DFT results

Measurements on CdGeP2 (I-42d) find a band gap of 1.72 eV (chalcopyrite, 298 K, direct). chalcopyrite CdGeP2 in I-42d was studied in PBE0, where its computed least direct gap equals 2.31 eV.

Experimentally, ZrCo2 (Fd-3m) has a = 6.933 Å (diffraction). C15 ZrCo2 in Fd-3m was studied in PBEsol, where its lattice constant a equals 6.803 Å.

BeI2 (beryllium diiodide) in I4_1/acd was studied in HSEsol, where its computed least direct gap equals 5.01 eV.

intermetallic CeRhIn5 in P4/mmm was studied in optB88-vdW, where its magnetic moment equals 0.15 μB/atom.

Measurements on Sr2TiO4 (I4/mmm) find a highest zone-centre phonon of 578 cm⁻¹ (powder, Raman). Ruddlesden-Popper Sr2TiO4 in I4/mmm was studied in LAK (remark: without LO-TO splitting), where its highest zone-center phonon equals 559 cm-1.

When CeTe3 (Cmcm) is measured, b = 26.02 Å (single crystal, X-ray diffraction, on the paper's own axes). CeTe3 (cerium tritelluride) in Cmcm was studied in optB88-vdW, where its lattice constant a equals 4.439 Å, its lattice constant b equals 25.888 Å and its lattice constant c equals 4.440 Å.

YAG (Y3Al5O12) in Ia-3d was studied in r2SCAN+D4, where its highest phonon at Γ with LO-TO splitting equals 874 cm⁻¹.

KAg2SbS4 in I-42m was studied in PBE, where its formation energy equals -0.38 eV/atom.